DFT results

When tetragonal Li₂CaGeO₄ (I4̄2m) is calculated with SevenNet-l3i5 (machine-learned potential), the volume is 11.4 Å³/atom. Measurements on it find a volume of 10.89 Å³/atom (diffraction). We ran PBEsol on anatase TiO2 (I41/amd) (-2% uniaxial strain along [110]) and found that its volume is 11.3 Å³/atom. As measured, unstrained TiO2 (I41/amd) has a volume of 11.36 Å³/atom (diffraction). We ran GFN1-xTB (tight binding) on hexagonal ordered MoS₁.₅Se₀.₅ (P6̄m2) (remark: doubtful: it relaxed to a cell whose proportions differ from the given one's by over 8%) and found that its volume is 18.4 Å³/atom. We ran LAK on cubic perovskite PbSnO₃ and found that its volume is 13.8 Å³/atom. When PbSnO3 (Fd-3m) is measured, the volume is 15.39 Å³/atom (diffraction).